PBE+D3(BJ) predicts that a sheet of 3R-MoSe2 (R3m) (2 layers) has a calculated smallest direct gap of 1.482 eV. In experiments on bulk MoSe2 (2H, P63/mmc), the smallest direct gap is 1.6 eV.
DFT (PBEsol) predicts that the (100) surface of InGaSb2 (Pmn21) (8.9 Å film) has an ionization potential of 4.8 eV.
DFT (PBEsol) predicts that CdHgSTe (No. 156) has a formation energy of -0.3 eV/atom.
DFT (PBE) predicts that Sn3Ge6Se4S2Te3 (No. 8) (remark: doubtful) has an electron effective mass of 0.31 m_e.
DFT (PBEsol) predicts that a (001)-oriented surface of ScZr2C3 (No. 139) (6.9 Å thin film) has a density of states within about 0.2 eV of the Fermi level of 0.467 states/eV per atom.
DFT (PBEsol) gives a (110)-oriented surface of zincblende aluminum arsenide (No. 216) (10.0 Å thin film) an ionization potential of 5.3 eV. When AlAs (F-43m) is measured, the ionisation energy is 6 eV.
GW (G0W0 from PBE) gives WMo3TeS4Se3 (No. 6) a calculated band gap of 1.2 eV.
DFT-LDA gives neutral V_P (site 3 of 5) in Al6P5As (No. 6) (simulation box of 24 atoms) a calculated widest gap near the Fermi level of 0.379 eV and a calculated gap between filled and empty levels of 0.000 eV.
r2SCAN+SOC predicts that Nb4W4Al23Zn (No. 139) has a density of states within about 0.4 eV of the Fermi level of 0.316 states/eV per atom.
PBEsol+D3(BJ) gives a (110) slab of InSb (indium antimonide) (approximately 14 Å thick, with N on the outermost Sb sites) a work function of 4.4 eV.
r2SCAN+D3(BJ) predicts that I_Se (site 3 of 3) in ordered WS0.5Se1.5 (No. 187) (1 in every 18 substituted) has a lattice constant a of 3.271 Å, a lattice constant c of 26.03 Å, a mean distance from the doped site to its 3 nearest neighbours of 2.802 Å and a change in volume per atom of 1.229 %.
PBE+D3(BJ) predicts that a sheet of InGaS2 (R3m) (2 layers) (remark: doubtful) has an electron affinity of 4.8 eV.
PBE+D3(BJ) gives ordered GaTe0.25Se0.75 (No. 156) a lattice constant a of 3.853 Å and a lattice constant c of 16.20 Å.
DFT (PBEsol) gives the (11-20) surface of Si2GeSn (R3m) (6.2 Å film, hydrogen-capped) a calculated smallest direct gap of 1.339 eV.
r2SCAN meta-GGA predicts that a (001)-oriented surface of γ-TiCu (11.8 Å thin film) has a surface energy of 2.7 J/m2.
DFT (PBEsol) gives ordered Ge0.5Si0.5C (No. 156) a lattice constant a of 3.159 Å and a lattice constant c of 10.36 Å.
DFT (PBEsol) gives neutral Cr_Nb (site 2 of 2) in CrNb3S6 (No. 182) (simulation box of 40 atoms) a density of states within about 0.4 eV of the Fermi level of 0.282 states/eV per atom, a spin polarisation near the Fermi level of 51.74 %, a net spin moment of the cell of 13.05 μB and a largest spin moment on one atom of 2.593 μB.
PBEsol0 predicts that TiO2 (Pnma) has a calculated widest gap near the Fermi level of 5.505 eV and a calculated gap between filled and empty levels of 5.505 eV. In the lab, TiO2 (phase not stated) shows a band gap of 3.0 eV (bulk).
r2SCAN meta-GGA gives NbNi2Al (Fm-3m) a density of states within about 0.2 eV of the Fermi level of 0.590 states/eV per atom and a mean Fermi velocity of 3.418 10⁵ m/s.
DFT (PBE) predicts that a (110)-oriented surface of CsCl-type TaW (4.6 Å thin film) has a mean distance to the nearest neighbour of 2.673 Å, a distance between the film's outermost nuclei of 2.188 Å and a shortest distance between two atoms of 2.673 Å.
r2SCAN+D3(BJ) predicts that neutral Sn_Se in Sn2GeSe6 (No. 162) (simulation box of 27 atoms) has a mean outward shift of the defect site's first shell of neighbours of 0.221 Å and a largest shift of a host atom of 0.723 Å.
WC predicts that Sc3GaBAl3N8 (No. 6) has an electron effective mass of 0.32 m_e.
DFT (PBEsol) gives a (110)-oriented surface of bcc iron (No. 229) (11.8 Å thin film) a work function of 4.9 eV. As measured, it has a work function of 5.12 eV ((110) face).
DFT (PBEsol) predicts that a (100)-oriented surface of HfNi2Si2 (No. 139) (3.7 Å thin film) has a work function of 4.5 eV.